r²SCAN+D4 gives ZrNCl (R-3m) a mean atomic volume of 17.5 Å^3/atom. In experiments on ZrNCl (R-3m), the volume is 17.29 Å³/atom (diffraction). DFT (r2SCAN) predicts that NbVO₂ (#65) has a mean atomic volume of 11.4 Å^3/atom. r²SCAN+U+rVV10 gives Cs2AgCrCl6 (Fm-3m) a mean atomic volume of 26.1 Å^3/atom. r²SCAN+rVV10 predicts that BiSiTe₃ (#148) has a mean atomic volume of 33.6 Å^3/atom.